At the r²SCAN level, NaAg2Cl3 (I4/mmm) shows a volume per atom of 21.5 Å3/atom.

In experiments on Ta2C (P-3m1), the volume is 13.77 Å³/atom (293 K, diffraction). At the r2SCAN+SOC level, alpha-ditantalum carbide (P-3m1) shows a volume per atom of 13.8 Å3/atom.

When BaAg2GeS4 (I-42m) is measured, the volume is 23.36 Å³/atom (diffraction). According to PBEsol, BaAg2GeS4 (I-42m) has a volume per atom of 22.7 Å3/atom.

According to r²SCAN, InGa2Y3N6 (Amm2) has a volume per atom of 15.0 Å3/atom.

According to PBEsol, Pd2Sn4Sb (R-3m) has a volume per atom of 23.7 Å3/atom.

At the HSE06 level, Sc3Hf2ZrIr6 (Cmmm) shows a volume per atom of 17.1 Å3/atom.

According to MACE-MPA-0 (machine-learned potential), AgAu3Ga4O8 (R-3m) has a volume per atom of 12.6 Å3/atom.

At the r²SCAN level, Ta11TiSn2Pb2 (C2) shows a volume per atom of 18.8 Å3/atom.

At the Stillinger-Weber (force field) level, Cd3Zn2S3Te2 (Cm) shows a volume per atom of 26.1 Å3/atom.

According to MACE-MPA-0+D3(BJ) (machine-learned potential), Rb2VF2Br4 (I4/mmm) (remark: doubtful: it relaxed to a cell whose proportions differ from the given one's by over 8%) has a volume per atom of 29.7 Å3/atom.

According to PBEsol, Cs2NaTiBr6 (Fm-3m) has a volume per atom of 32.0 Å3/atom.

As measured, Ti3Sb (Pm-3n) has a volume of 17.76 Å³/atom (diffraction). According to PET-OMat-S (machine-learned potential), Ti3Sb (Pm-3m) has a volume per atom of 17.8 Å3/atom.

According to PBEsol, In2AlGa2As4Bi (C222_1) has a volume per atom of 26.7 Å3/atom.

According to r²SCAN, Pd5AgZn4 (P4/mmm) has a volume per atom of 14.3 Å3/atom.

According to PET-OMat-S (machine-learned potential), Sc3Au2CuZn3 (P-62m) (remark: doubtful: it relaxed to a cell whose proportions differ from the given one's by over 8%) has a volume per atom of 17.8 Å3/atom.

At the r²SCAN level, Zr2Sn (I4/mmm) shows a volume per atom of 22.5 Å3/atom.